Compound; Symmetry; System; Method; Remark; Result; experiment
Zr8TeSe2S; Cm; 1 + 1 superlattice; optPBE-vdW; doubtful: it includes the strain energy of another functional's geometry; E_form -0.8 eV atom⁻¹; -
LaScPd2InGa; #13; m/n superlattice, m = 2, n = 2; DFT-r2SCAN; -; "average nearest-neighbor distance around Ga (CN = 10) 2.931 Å; average nearest-neighbor distance around In (CN = 10) 3.055 Å"; -
Rh2BiSbS2; #4; m/n superlattice, m = 2, n = 2; MACE-MPA-0 (machine-learned potential); -; "Voigt–Reuss–Hill shear modulus 56.42 GPa; polycrystalline Young's modulus (Hill) 145.6 GPa; ω_max(Γ) of the simulation cell 285.8 cm^-1; Poisson's ratio νH in the Hill approximation 0.290; polycrystalline longitudinal sound velocity 4.721 km/s; polycrystalline transverse sound velocity 2.567 km/s"; -
CaUSi4; I-4m2; 1 + 1 superlattice; DFT-r2SCAN; doubtful: it relaxed to a cell whose proportions differ from the given one's by over 8%; volume per atom 20 Å^3/atom; -
ordered Cr2Al0.5Ga0.5; #123; m/n superlattice, m = 1, n = 1; DFT-r2SCAN; doubtful; bulk modulus B 104 GPa; -
MgCoNiIn; #216; -; DFT-HSE06; -; calculated band-gap energy 0.0 eV; -
TiAg; #51; -; DFT-PBEsol; -; volume per atom 16 Å^3/atom; TiAg (P4/mmm): volume = 17.17 Å³/atom (diffraction)
Ti2W2C3; C2/m; -; DFT-r2SCAN; -; E_form -0.6 eV atom⁻¹; -
PbZnSeTe; -; sheet; vdW-DF3-opt1; doubtful; VBM depth below vacuum 5.8 eV; -
FeCoRuGe; #216; m/n superlattice, m = 1, n = 1; BLYP; -; "near-Fermi-level density of states (DOS, window half-width ≈ 0.4 eV) 0.897 states/eV per atom; spin polarization near the Fermi level -52.27 %; largest on-site spin moment 2.797 μ_B"; -
Ba2ScBiN6; #123; m/n superlattice, m = 1, n = 1; PET-MAD-S 1.6 (machine-learned potential); -; "Voigt–Reuss–Hill shear modulus 27.11 GPa; polycrystalline Young's modulus (Hill) 75.22 GPa; Poisson's ratio νH in the Hill approximation 0.387"; -
CoTeS; #31; -; BEEF-vdW; -; "near-Fermi-level density of states (DOS, window half-width ≈ 0.4 eV) 0.508 states/eV per atom; spin polarization near the Fermi level 18.73 %; largest on-site spin moment 0.956 μ_B"; -
MoWAg2CuAl3; #6; m/n superlattice, m = 2, n = 2; EAM (force field); -; "Voigt–Reuss–Hill shear modulus 33.67 GPa; polycrystalline Young's modulus (Hill) 90.33 GPa; Poisson's ratio νH in the Hill approximation 0.341; polycrystalline longitudinal sound velocity 4.152 km/s; polycrystalline transverse sound velocity 2.038 km/s; Debye characteristic temperature from elastic data 268.3 K"; -
MgCoPtSi2; #38; m/n superlattice, m = 2, n = 2; DFT-HSE06; -; calculated band-gap energy 0.0 eV; -
PtCoO2; R-3m; -; SCAN; -; near-Fermi-level density of states (DOS, window half-width ≈ 0.4 eV) 0.186 states/eV per atom; -
Pb2CdSnS4; #10; -; DFT-r2SCAN; -; volume per atom 24 Å^3/atom; -